At the PBEsol level, tetragonal NiTaO4 (100) (space group I4_1md) (film 9.8 angstroms in thickness) (remark: doubtful: two programs disagree under PBEsol) shows a magnetic moment of 0.17 μB per atom.

At the BEEF-vdW level, tetragonal La2Pd4Ge3As (space group P4mm) shows a density of states within about 0.4 eV of the Fermi level of 0.527 states/eV per atom.

At the OFR2 level, SrCaF2 (space group R-3m) (remark: doubtful: it includes the strain energy of another functional's geometry) shows a formation energy of -2.88 eV per atom.

According to PBEsol, monoclinic Sm3SbO3 (001) (space group C2/m) (film 10.5 angstroms in thickness) has a mean distance to the nearest neighbour of 2.381 Å, a distance between the film's outermost nuclei of 8.724 Å and a shortest distance between two atoms of 2.172 Å.

At the r2SCAN level, V_{Mo}× (site 1 of 2) in trigonal WMo2AlN4 (space group P3m1) (vs. pure elements, 32 atoms/cell) shows a formation energy of 0.94 eV.

According to HSE06, orthorhombic KHg2AlS4 (space group I222) has an electron effective mass of 0.30 electron masses.

At the PET-OMat-S (machine-learned potential) level, ScCoNiGe2 (space group I-4m2) shows a volume of 15.0 Å³ per atom.

According to r2SCAN, monoclinic Si3CSn2 (010) (space group Cm) (film 3.8 angstroms in thickness) has a surface energy of 0.83 J/m².

At the PBEsol+DMFT level, tetragonal BaPd2InGe (100) (space group P4/nmm) (film 6.7 angstroms in thickness) shows a largest lasting moment of a d shell in the paramagnet of 0.017 μB, a largest instantaneous moment of a d shell of 0.700 μB and a mass enhancement of the quasiparticles of 1.007.

According to PBEsol, NaZr2VF11 (space group C2/m) has a largest spin moment on one atom of 2.280 μB.

At the r2SCAN level, Bi_{Si} (site 2 of 3) in trigonal VSiC2 (space group P3m1) (1 of 12 replaced) shows a substitution energy of 4.07 eV.

At the PET-MAD-S 1.6 (machine-learned potential) level, V_{Cu}× (next to 9 Cu and 3 Rh) in triclinic Rh2Cu5 (space group P-1) (Cu-rich limit, 28-atom supercell) shows a formation energy of 1.39 eV.

According to r2SCAN, hexagonal MgIr2 (10-10) (space group P6_3/mmc) (film 8.9 angstroms in thickness) has a mean distance to the nearest neighbour of 2.630 Å, a distance between the film's outermost nuclei of 7.578 Å and a shortest distance between two atoms of 2.426 Å.

When Mo (Im-3m) is measured, the mean surface energy is 3 J/m². At the MS0 level, a (001) slab of cubic Mo (molybdenum) (space group Pm-3n) (film 8.1 angstroms in thickness) (remark: doubtful: it includes the strain energy of another functional's geometry) shows a surface energy of 3.06 J/m².

According to r2SCAN, hexagonal V4InAlC2 (space group P-6m2) has a lattice constant a of 2.949 Å and a lattice constant c of 13.33 Å.

According to r2SCAN, monoclinic Mg3Zn5O8 (space group Pm) (remark: doubtful: it includes the strain energy of another functional's geometry) has an energy of mixing from ZnO and MgO in the R3m structure of -6.703 meV/atom.

According to DD-RSH-CAM, monoclinic BaO6Br2 (space group C2/c) has a calculated widest gap near the Fermi level of 8.335 eV and a calculated gap between filled and empty levels of 8.335 eV.

According to r2SCAN+SOC, tetragonal Mg4In4Sn (space group I4/mmm) has a formation energy of -0.07 eV per atom.

At the r2SCAN level, N_{O} (site 3 of 3) in orthorhombic SiO2 (silicon(IV) oxide) (space group Ama2) (1 of 24 replaced) shows a net spin moment of the cell of 1 μB and a largest spin moment on one atom of 0.612 μB.

According to PBEsol, orthorhombic Fe11Si (010) (space group Cmmm) (film 17.7 angstroms in thickness) has a mean distance to the nearest neighbour of 2.391 Å, a distance between the film's outermost nuclei of 15.76 Å and a shortest distance between two atoms of 2.337 Å.

At the PBEsol level, triclinic Pb3CdSn2S6 (space group P-1) shows a lattice constant a of 4.101 Å, a lattice constant b of 8.195 Å and a lattice constant c of 9.132 Å.

According to HISS+SOC, triclinic BiTe2Br4 (space group P-1) has a calculated band gap of 1.59 eV.

At the PET-OMAD-S (machine-learned potential) level, monoclinic KRbCd2Ir2Cl12 (space group C2) shows a transverse speed of sound in a polycrystal of 1.365 km/s and an elastic Debye temperature of 149.3 K.

According to HSE06, orthorhombic KLi2AgI4 (space group Aem2) has a calculated band gap of 3.97 eV.

At the HSE06 level, a thin film exposing the (100) face of CaMgSb2 (approximately 9 Å in thickness, {100}-oriented in the parent tetragonal frame, cadmium in place of the outermost magnesium) shows a calculated band gap of 0.38 eV.

According to r2SCAN+rVV10, Co_{Mo}× (next to 2 Co, 10 Mo and 2 Ti) in monoclinic TiMo6Co (space group C2/m) (supercell of 24 atoms) has a density of states within about 0.4 eV of the Fermi level of 0.749 states/eV per atom, a spin polarisation near the Fermi level of 7.00 %, a net spin moment of the cell of 8.535 μB and a largest spin moment on one atom of 1.937 μB.

According to r2SCAN, tetragonal FeRh2Pt (100) (space group I-4m2) (film 3.8 angstroms in thickness) has a magnetic moment of 1.55 μB per atom.

Experiment gives In3Se4 (phase not stated) an optical gap of 0.55 eV (approximate, self-doped n-type). At the HSE03 level, monoclinic In3Se4 (110) (space group C2/m) (film 7.6 angstroms in thickness) shows a calculated band gap of 0.00 eV.

At the HSE06 level, V_{Ta}× (14-fold site) in orthorhombic Ta4Ni3 (space group Cmmm) (supercell of 28 atoms) shows a density of states within about 0.4 eV of the Fermi level of 0.670 states/eV per atom.

According to TM, the (100) surface of LaPt2Zn4 (space group P42/mnm) (11.3 Å film) (remark: doubtful) has a density of states within about 0.2 eV of the Fermi level of 0.599 states/eV per atom.

At the HISS+SOC level, monoclinic Ba2Nb2O7 (110) (space group C2/m) (film 18.6 angstroms in thickness) shows an electron affinity of 1.49 eV.

At the TASK level, C_{i}× in monoclinic TiVW4N6 (space group Pm) (supercell of 24 atoms) shows a density of states within about 0.4 eV of the Fermi level of 0.344 states/eV per atom.